DFT results

cubic indium phosphide in F-43m, no. 216, ε_[110] = +1.5%, uniaxial by r2SCAN => density 4.673 g/cm³, mean distance to the nearest neighbour 2.558 Å, shortest distance from P to its first shell of neighbours 2.558 Å, longest distance from P to its first shell of neighbours 2.568 Å, mean transverse strain -0.415 %; vs measured: unstrained InP (zincblende, F-43m): density = 4810 kg/m³ (298 K)
nickel cobalt sulfide in C2/m, no. 12 by PBE => density 5.111 g/cm³, mean distance to the nearest neighbour 2.247 Å, lattice constant a 11.60 Å, lattice constant b 3.357 Å, lattice constant c 5.794 Å, β of the conventional cell 118.6 °
PrOs4P12 in Im-3, no. 204 by PBEsol => density 8.098 g/cm³, mean distance to the nearest neighbour 2.365 Å, lattice constant a 8.053 Å, mean distance from the Pr site to its 20 nearest neighbours 3.248 Å; vs measured: a = 8.071 Å (filled skutterudite)
fluorite-type cobalt disilicide, -0.75% equibiaxial strain in (001) by PBE => density 4.995 g/cm³, mean distance to the nearest neighbour 2.316 Å, shortest distance from Si to its first shell of neighbours 2.316 Å, longest distance from Si to its first shell of neighbours 2.316 Å, strain normal to the (001) plane 1.016 %; vs measured: unstrained CoSi2 (Fm-3m): density = 4.9 g/cm³ (300 K)
GeZnSnO4 in Pmma by PBE => density 5.649 g/cm³, mean distance to the nearest neighbour 2.063 Å, lattice constant a 6.268 Å, lattice constant b 3.309 Å, lattice constant c 9.092 Å, mean distance from the Ge site to its 6 nearest neighbours 2.351 Å
RuRh4Al5 in P4/m, no. 83 by PBEsol => density 8.207 g/cm³, mean distance to the nearest neighbour 2.554 Å, lattice constant a 6.632 Å, lattice constant c 2.979 Å, mean distance from the Ru site to its 8 nearest neighbours 2.544 Å
sulvanite-type copper tantalum telluride by PBEsol => density 7.266 g/cm³, mean distance to the nearest neighbour 2.587 Å, lattice constant a 5.863 Å, mean distance from the Te site to its 4 nearest neighbours 2.596 Å; vs measured: a = 5.928 Å (powder, X-ray diffraction)
Sr2CdP2 in Ibam by PBE => density 4.208 g/cm³, mean distance to the nearest neighbour 2.842 Å, lattice constant a 7.120 Å, lattice constant b 12.33 Å, lattice constant c 6.284 Å, mean distance from the Cd site to its 4 nearest neighbours 2.693 Å
GeHfO3 in Amm2, no. 38 by PBE => density 7.030 g/cm³, mean distance to the nearest neighbour 1.964 Å, lattice constant a 4.034 Å, lattice constant b 5.781 Å, lattice constant c 6.059 Å, mean distance from the Hf site to its 4 nearest neighbours 2.030 Å
NbReS2Se2 in P3m1, no. 156 by PBE+D3(BJ) => density 7.337 g/cm³, mean distance to the nearest neighbour 2.465 Å, lattice constant a 3.316 Å, lattice constant c 11.91 Å, mean distance from the Nb site to its 6 nearest neighbours 2.517 Å
PbWS4 in I4_1/a, no. 88 by PBEsol => density 5.863 g/cm³, mean distance to the nearest neighbour 2.322 Å, lattice constant a 6.160 Å, lattice constant c 15.51 Å, mean distance from the S site to its first shell of neighbours 2.198 Å
ordered Mg0.75Zn0.25O in C2/m, no. 12, ordered C2/m structure with 46% unlike-atom pairs by PBEsol => density 4.449 g/cm³, mean distance to the nearest neighbour 2.104 Å, lattice constant a 10.35 Å, lattice constant b 5.975 Å, lattice constant c 5.178 Å, β of the conventional cell 109.4 °
AgCuIn2Se4 in Ama2, no. 40 by PBE => density 5.450 g/cm³, mean distance to the nearest neighbour 2.506 Å, lattice constant a 8.482 Å, lattice constant b 8.467 Å, lattice constant c 12.17 Å
NbTa in Cmmm by PBEsol => density 12.91 g/cm³, mean distance to the nearest neighbour 2.835 Å, lattice constant a 3.272 Å, lattice constant b 4.648 Å, lattice constant c 4.631 Å, mean distance from the Nb site to its 8 nearest neighbours 2.839 Å
thorium oxyselenide in P4/nmm, no. 129 by PBEsol => density 9.730 g/cm³, mean distance to the nearest neighbour 2.622 Å, lattice constant a 3.997 Å, lattice constant c 6.987 Å, mean distance from the Se site to its 13 nearest neighbours 3.232 Å; vs measured: density = 9.61 g/cm³ (PbFCl type, directly measured density), a = 4.038, c = 7.03 Å (diffraction)
GeTe2 in P42/nmc by PBE+D3(BJ) => density 5.931 g/cm³, mean distance to the nearest neighbour 2.663 Å, lattice constant a 4.125 Å, lattice constant c 10.79 Å, mean distance from the Te site to its 2 nearest neighbours 2.663 Å
iron monosilicide in F-43m, no. 216 by PBE => density 3.966 g/cm³, mean distance to the nearest neighbour 2.252 Å, lattice constant a 5.200 Å, shortest distance from Fe to another atom 2.252 Å; vs measured: FeSi (P213): density = 6.1 g/cm³ (300 K)
PtSSe in P3m1, no. 156, ordered P3m1 structure with 12% unlike-atom pairs by PBE+D3(BJ) => density 8.568 g/cm³, mean distance to the nearest neighbour 2.449 Å, lattice constant a 3.639 Å, lattice constant c 20.69 Å
KBiTi2O6 in P4/mmm, no. 123 by PBEsol => density 6.208 g/cm³, mean distance to the nearest neighbour 2.096 Å, lattice constant a 5.531 Å, lattice constant c 3.846 Å, mean distance from the Bi site to its 12 nearest neighbours 2.702 Å; vs measured: K0.5Bi0.5TiO3 (alloy, tetragonal, P4mm): density = 5.77 g/cm³ (ceramic, 298 K, X-ray density, powder XRD Rietveld)
Pb2Si3 in C2/m, no. 12 by r2SCAN => density 6.134 g/cm³, mean distance to the nearest neighbour 2.485 Å, lattice constant a 21.74 Å, lattice constant b 4.247 Å, lattice constant c 6.075 Å, β of the conventional cell 105.7 °
BeMg3Hg3Se7 in R3m, no. 160 by LDA => density 5.791 g/cm³, mean distance to the nearest neighbour 2.498 Å, lattice constant a 4.141 Å, lattice constant c 71.63 Å, mean distance from the Se site to its first shell of neighbours 2.548 Å
WSMoO9 in P2/m by PBEsol => density 4.861 g/cm³, mean distance to the nearest neighbour 1.758 Å, lattice constant a 6.827 Å, lattice constant b 3.722 Å, lattice constant c 6.833 Å, β of the conventional cell 116.3 °
AuInNI in R3m, no. 160 by r2SCAN+D3(BJ) => density 8.789 g/cm³, mean distance to the nearest neighbour 2.513 Å, lattice constant a 3.727 Å, lattice constant c 21.32 Å, mean distance from the In site to its 3 nearest neighbours 2.152 Å
TiCrRu2N2 in P4mm, no. 99 by LDA => density 8.597 g/cm³, mean distance to the nearest neighbour 1.967 Å, lattice constant a 2.968 Å, lattice constant c 7.239 Å, mean distance from the Cr site to its first shell of neighbours 1.819 Å